Calculated properties

Task: estimate the PBE result for the sodium niobium oxide NaNbO3 (space group R3m).
Answer: volume 12.8 Å³ per atom
In the lab, NaNbO3 (Pbcm) shows a volume of 11.88 Å³/atom (diffraction).

Task: estimate the r²SCAN result for Nb2S2SeTe (space group P3m1) (remark: doubtful: it includes the strain energy of another functional's geometry).
Answer: formation energy -0.93 eV per atom

Q: What does PBE give for ordered CoGe0.4Si0.6 (space group P4/mmm) (-0.5% biaxial strain in the (001) plane)?
A: The strain normal to the (001) plane is 0.606 %.

Task: estimate the PBEsol result for the Ti-Ag compound Ti2Ag (space group I4/mmm) (+3% uniaxial strain along [110]).
Answer: lowest optical phonon at the zone centre (negative if imaginary) 129.9 cm⁻¹

Q: What does MACE-MPA-0 (machine-learned potential) give for Ga2BAs3 (space group P3m1) (+2% biaxial strain in the (0001) plane, other dimensions held) (remark: without LO-TO splitting)?
A: The highest zone-center phonon is 419 cm⁻¹.

Q: What does PBE+D4 give for InGaSeTe (space group R3m) (remark: doubtful)?
A: The elastic constant C44 is 11.99 GPa and the Poisson's ratio (Hill average) is 0.265.

Q: What does PBEsol give for the magnesium zinc cadmium oxide Mg2Zn3CdO6 (space group Cm) (+3% uniaxial strain along [010])?
A: The lattice constant a is 11.92 Å, the lattice constant b is 3.401 Å, the lattice constant c is 7.721 Å, the density is 4.974 g/cm³, the mean distance to the nearest neighbour is 1.992 Å and the shortest distance from Cd to its first shell of neighbours is 2.160 Å.

Task: estimate the PBEsol result for a sheet of ordered W0.5Mo0.5S2 (+2% biaxial strain in its plane).
Answer: electron affinity 4.31 eV

Q: What does PBEsol give for ordered Ga0.5Al0.5N (space group P3m1) (+1.6% biaxial strain in the (0001) plane)?
A: The hole mass (harmonic mean over directions) is 0.555 m_e, the energy relative to the unstrained cell is 7.316 meV/atom and the mean in-plane stress, positive in tension is 6.682 GPa.

Task: estimate the revTPSS result for the indium gallium aluminum antimonide InGa3AlSb5 (space group R3m) (-2% biaxial strain in the (0001) plane).
Answer: energy relative to the unstrained cell 8.359 meV/atom and mean in-plane stress, positive in tension -2.244 GPa

Task: estimate the rev-vdW-DF2 result for the lead titanium chloride PbTiCl6 (space group R3) (+3% biaxial strain in the (0001) plane, other dimensions held).
Answer: energy relative to the unstrained cell 5.823 meV/atom and mean in-plane stress, positive in tension 1.077 GPa

Q: What does GFN1-xTB (tight binding) give for CuPt-ordered Ga2PAs (space group R3m) (+0.75% biaxial strain in the (11-20) plane)?
A: The volume is 23.4 Å³ per atom.

Task: estimate the PBE result for the cesium rubidium oxide CsRbO (space group F-43m).
Answer: formation energy -0.88 eV per atom

Task: estimate the WC result for ordered NiGe0.5Si0.5 (space group Pmm2) (+2% uniaxial strain along [100], other dimensions held).
Answer: density of states within about 0.2 eV of the Fermi level 0.317 states/eV per atom and mean Fermi velocity 5.822 10⁵ m/s

Task: estimate the SCAN result for wurtzite MgO (space group P63mc) (+3% biaxial strain in the (11-20) plane).
Answer: volume 12.0 Å³ per atom
In the lab, unstrained MgO (Fm-3m) shows a volume of 9.35 Å³/atom (300 K, diffraction).

Task: estimate the PBE result for CaGaGeH (space group P3m1) (+1% biaxial strain in the (0001) plane).
Answer: electron effective mass 0.21 electron masses